First-principles data

Within DFT-PBEsol, Zr2Nb2CN in P3m1 (on the lattice of Ta2Nb2CN) (remark: without LO-TO splitting) is found to have a highest optical phonon frequency at Γ of 645 cm^-1.

HfZrSnSe6 in R3 was studied in rVV10, where its formation energy equals -0.91 eV/atom.

Within PBEsol+SOC, cubic CdPd<sub>2</sub>Cu in Fm-3m, no. 225 is found to have an average DOS within approximately ±0.2 eV of the Fermi level of 0.234 states/eV per atom.

Within DFT-r2SCAN, IrPt3 in P4/mmm (remark: doubtful) is found to have an average DOS within approximately ±0.2 eV of the Fermi level of 1.483 states/eV per atom.

Within DFT-r2SCAN, orthorhombic Mg<sub>2</sub>Cd<sub>2</sub>HgTe<sub>5</sub> in Imm2, no. 44 (-0.8% equibiaxial strain in (100)) is found to have a calculated smallest direct gap of 1.453 eV.

rhombohedral WV<sub>2</sub>C<sub>2</sub> in R-3m, no. 166 was studied in TPSS, where its volume per atom equals 10.8 Å³ per atom.

BaNiSn3 in I4mm (-1% biaxial strain in the (001) plane) was studied in DFT-r2SCAN, where its lowest zone-center optical phonon frequency (negative if imaginary) equals 77.60 cm^-1.

tetragonal WCo<sub>2</sub>Ni in P4/mmm, no. 123 (at the lattice parameters of TiCo<sub>2</sub>Ni) was studied in DFT-PBEsol, where its average DOS within approximately ±0.2 eV of the Fermi level equals 0.545 states/eV per atom, its average electron speed at the Fermi level equals 2.454 10⁵ m/s and its largest on-site spin moment equals 0.000 μB.

Within DFT-PBEsol, rhombohedral CoIr<sub>3</sub>Sb<sub>4</sub>TeSe<sub>3</sub> in R3, no. 146 is found to have a hole eff. mass (directional harmonic avg.) of 0.379 m₀, an arithmetic mean of the Voigt and Reuss shear moduli of 81.41 GPa, a Hill Young's modulus E<sub>H</sub> of 203.5 GPa, an elastic modulus C<sub>11</sub> of 244.6 GPa, an elastic modulus C<sub>12</sub> of 87.16 GPa and an elastic modulus C<sub>13</sub> of 84.42 GPa.

tetragonal Zr<sub>2</sub>Sn in I4/mcm, no. 140 was studied in DFT-PBEsol, where its bulk resistivity at room temperature equals 27.4 micro-ohm cm.

orthorhombic Zr<sub>2</sub>Hf<sub>2</sub>CoIrSi<sub>4</sub> in C222, no. 21 was studied in HSE12s, where its average DOS within approximately ±0.2 eV of the Fermi level equals 0.413 states/eV per atom, its spin polarization ratio near the Fermi energy equals 13.76 % and its largest on-site spin moment equals 1.986 μB.

Within DFT-HSE06, monoclinic NaAlSe<sub>2</sub>O<sub>8</sub> in C2/m, no. 12 is found to have a calculated VBM–CBM gap of 5.31 eV.

trigonal InGa<sub>3</sub>PSb<sub>3</sub> in P3m1, no. 156 (under uniaxial strain of -1% in the [0001] direction) was studied in GAM, where its strain energy per atom equals 1.001 meV/atom and its σ (uniaxial, tension positive) equals -0.940 GPa.

anti-CdI2-type Ta<sub>2</sub>C was studied in DFT-r2SCAN, where its volume per atom equals 13.8 Å³ per atom. Measurements on Ta2C (P-3m1) find a volume of 13.77 Å³/atom (293 K, diffraction).

rhombohedral Na<sub>2</sub>ScInCl<sub>6</sub> in R3, no. 146 was studied in DFT-r2SCAN, where its static relative permittivity equals 10.2.

Within evGW@r²SCAN, Al2 Ga1 In1 N4 in C2/m, no. 12 (pressure: 5 GPa) is found to have a calculated smallest direct gap of 3.909 eV.

trigonal GeSn<sub>2</sub> in P3m1, no. 156 (under uniaxial strain of +3% in the [0001] direction) was studied in DFT-PBEsol, where its volume per atom equals 31.3 Å³ per atom.

tetragonal Ti<sub>4</sub>WGa<sub>3</sub> in P4/mmm, no. 123 was studied in DFT-r2SCAN, where its volume per atom equals 15.6 Å³ per atom.

Within evGW@r²SCAN, In2Al2P3Sb in R3m (+2% biaxial strain in the (11-20) plane, other dimensions held) is found to have a calculated VBM–CBM gap of 1.14 eV.

MgLa2SnO6 in R-3 (+1.6% uniaxial strain along [0001]) was studied in optPBE-vdW (remark: without LO-TO splitting), where its highest optical phonon frequency at Γ equals 636 cm^-1. In the lab, unstrained MgLa2SnO6 (P21/c) shows a highest zone-centre phonon of 668.6 cm⁻¹ (powder, Raman).

orthorhombic CsKPdI<sub>4</sub> in Pmmm, no. 47 was studied in DFT-PBEsol, where its bulk modulus B<sub>0</sub> equals 9 GPa.

Within PET-MAD-S 1.6 (machine-learned potential), tetragonal Ca<sub>2</sub>AgAl<sub>7</sub> in P-4m2, no. 115 is found to have a bulk modulus B<sub>0</sub> of 61 GPa.

Within vdW-DF3-opt1, cubic ScIrCoGa in F-43m, no. 216 is found to have a volume per atom of 14.0 Å³ per atom.

Within PET-OMAD-S (machine-learned potential), Mg2ScAl in P4/mmm is found to have a formation energy of -0.18 eV/atom.

Within OFR2, Ta3NbRh4In2 in Amm2 (+1.6% biaxial strain in the (010) plane, other dimensions held) is found to have a calculated VBM–CBM gap of 0.00 eV.

tetragonal CoCuAl in I4mm, no. 107 (under uniaxial strain of -3.6% in the [110] direction, other dimensions fixed) was studied in DFT-r2SCAN, where its calculated VBM–CBM gap equals 0.00 eV.

tetragonal CaAlIn in I4/mmm, no. 139 was studied in DFT-r2SCAN, where its ρ<sub>ab</sub> (phonon-limited, 300 K) equals 23.01 micro-ohm cm, its phonon-limited resistivity along the c axis at 300 K equals 31.18 micro-ohm cm, its electron-phonon coupling parameter equals 0.562 and its electron mean free path at 300 K equals 7.894 nm.

LiCd2InTeSe3 in Cm was studied in DFT-HSE06, where its crystallographic density D<sub>x</sub> equals 5.055 g/cc, its mean distance to the closest neighbouring atom equals 2.622 angstrom, its unit-cell parameter a equals 8.734 angstrom, its b-axis lattice constant equals 8.777 angstrom, its c equals 7.462 angstrom and its interaxial angle β in the conventional cell equals 125.2 deg.

LuZr3 in Pmm2 was studied in DFT-PBEsol (remark: without LO-TO splitting), where its highest optical phonon frequency at Γ equals 156 cm^-1.

Ca2SbBr in R-3m was studied in PET-OMAD-S (machine-learned potential) (remark: without LO-TO splitting), where its highest optical phonon frequency at Γ equals 203 cm^-1.

CoFeTe₂ in P-3m1 was studied in DFT-HSE06, where its calculated VBM–CBM gap equals 0.00 eV.

wurtzite BP (+0.5% equibiaxial strain in (10-10)) was studied in r²SCAN0, where its volume per atom equals 11.6 Å³ per atom. As measured, unstrained BP (F-43m) has a volume of 11.77 Å³/atom (diffraction).